Simulation summary

- LaPdBi (F-43m): r²SCAN average volume per atom 27.7 Å3/atom
- Ge2Na2Se6Zn (I4/mcm, #140), after r2SCAN+rVV10 structural relaxation: G0W0 and the Bethe-Salpeter equation, for the lowest exciton, which may be dark or indirect (remark: estimated for the indirect exciton, with the direct one at 2.71 eV) calculated E_g,opt 2.54 eV; vs measured: Ge2Na2Se6Zn (tetragonal): band gap = 2.36 eV
- cubic Laves phase HfV2: r²SCAN longitudinal elastic wave velocity 4.23 km/s, transverse sound speed c_T 1.95 km/s, Debye characteristic temperature 254 K; vs measured: Debye temperature = 187 K (Laves phase, calorimetric)
- α-Sm (R-3m): MS2 (remark: 4f moments left out) spin moment per Sm atom 0.00 μB; vs measured: ordered moment = 0.1 μB (rhombohedral, for Sm)
- C15 Fe2Gd: HSE spin moment per Gd atom 7.79 μB, spin moment per Fe atom 3.01 μB
- NaCl-type TeYb: GGA-PBE average volume per atom 31.1 Å3/atom; vs measured: volume = 32.25 Å³/atom (diffraction)
- half-Heusler NiSnTi: RPBE isotropic shear modulus 64.7 GPa, tensile modulus (isotropic) 164 GPa, polycrystalline Poisson's ratio ν 0.265, elastic stiffness constant C11 206 GPa, elastic stiffness constant C12 70.8 GPa, elastic stiffness constant C13 70.8 GPa; vs measured: shear modulus = 67.5 GPa (half-Heusler, isotropic polycrystal, printed as c44, RUS), Young's modulus = 171.6 GPa (half-Heusler, polycrystal, RUS), Poisson's ratio = 0.271 (half-Heusler, polycrystal, hot-pressed)
- F3Sc (Pm-3m, #221): r2SCANh calculated E_g 8.25 eV